Simulation summary

| formula | space group | case | functional | remark | result | observed |
|---|---|---|---|---|---|---|
| BiSbSeTe2 | - | sheet, +1.5% uniaxial strain in its plane, at right angles to a shortest lattice vector | PW91 | - | reciprocal of the direction-averaged inverse hole effective mass 0.578 mₑ | - |
| BaTiO3 (barium titanium oxide) | Amm2, orthorhombic | - | GGA-PBE | - | V/N 13 Å3/atom | volume 12.87 Å³/atom (diffraction) |
| CsKHCl | P4mm, tetragonal | -1.2% strain applied along the [001] axis | LDA | - | electron band mass 0.77 mₑ | - |
| HgCd3S2Se2 | P3m1 | - | Stillinger-Weber (force field) | without LO-TO splitting | highest optical phonon frequency at Γ 357 cm⁻¹ | - |